Calculations on the (101̄0) facet of cadmoselite (cadmium selenide) (thickness t = 11.4 Å) with DFT (PBE) yield a surface energy of 0.2 J/m2. Calculations on a chromium dopant on a molybdenum site (Cr_Mo) in orthorhombic ordered W₀.₇₅Mo₀.₂₅ in Cmmm, orthorhombic (25% Cr doping) with DFT (PBE) yield a density of states within about 0.4 eV of the Fermi level of 0.537 states/eV per atom. With r2SCAN meta-GGA, we obtain for the (110) surface of chalcopyrite AgGaSe2 in I-42d (4.2 Å film) an electron affinity of 3.6 eV. With r2SCAN meta-GGA, we obtain for neutral arsenic on the titanium site (As_Ti) in tetragonal As2 Cu4 P2 Ti1 in P4/mmm, tetragonal (supercell size: 36 atoms) a density of states within about 0.4 eV of the Fermi level of 0.480 states/eV per atom. With PBE+D3(BJ), we obtain for monoclinic Pt1 S2 Se2 Sn1 in P2/m, monoclinic a lattice constant a of 5.398 Å, a lattice constant b of 3.735 Å, a lattice constant c of 6.401 Å, a density of 6.896 g/cm³, a mean distance to the nearest neighbour of 2.480 Å and a β of the conventional cell of 91.08 °. With r²SCAN+D3(BJ), we obtain for the (11-20) surface of beta-MoSi2 in P6222 (8.4 Å film) a work function of 4.3 eV. In experiments on MoSi2 (I4/mmm), the work function is 4.73 eV. Calculations on trigonal Te in P3121 with MACE-MPA-0 (machine-learned potential) (remark: doubtful: it relaxed to a cell whose proportions differ from the given one's by over 8%) yield a volume of 33 Å³/atom. In the lab, Te (P3121) shows a volume of 34.00 Å³/atom (diffraction). Calculations on N substituting for S (next to 3 Ta) in TaNbS4 in P-6m2 (1 in 16) with PBE+D3(BJ) (remark: doubtful) yield a density of states within about 0.4 eV of the Fermi level of 0.642 states/eV per atom. With DFT (PBE), we obtain for trigonal B3 N2 P1 in P3m1, trigonal a density of states within about 0.2 eV of the Fermi level of 0.053 states/eV per atom. Calculations on neutral sulfur on the bismuth site (S_Bi) in tetragonal Bi₂O₂S (bismuth oxysulfide) in I4/mmm, tetragonal (supercell size: 25 atoms) with DFT (PBEsol) yield a mean outward shift of the defect site's first shell of neighbours of -0.216 Å and a largest shift of a host atom of 0.635 Å. Calculations on a sheet of tetragonal CuInTe₂ (copper indium telluride) in P4̄m2, tetragonal (3L) with r²SCAN+D3(BJ) yield a calculated smallest direct gap of 0.588 eV. As measured, bulk CuInTe2 (I-42d) has a band gap of 0.95 eV. With DFT-LDA, we obtain for a sheet of rhombohedral Sb₂Te₃ (antimony telluride) in R3̄m, rhombohedral (3L) an ionization energy of 4.8 eV.